Q: What does r2SCAN give for the (110) surface of AgScSnSe4 in Imma?
A: The surface energy is 0.36 J m⁻².

Task: estimate the r2SCAN result for La2Zr4Ti2N9 (lanthanum zirconium titanium nitride) in C2/m, no. 12.
Answer: magnetization M 0.00 μB/atom

Task: estimate the HSE06 result for CdGa2O4 (cadmium gallium oxide) in Pnma, no. 62.
Answer: calculated direct band gap 3.28 eV and ρ 7.34 g/cm^3
In the lab, CdGa2O4 (Fd-3m) shows a band gap of 3.5 eV (powder, diffuse reflectance). In the lab, CdGa2O4 (spinel, Fd-3m) shows a density of 6.62 g/cm³ (X-ray density).

Task: estimate the HSE06 result for HgGa2Se2 (mercury gallium selenide) in R-3m, no. 166.
Answer: calculated direct band gap 1.70 eV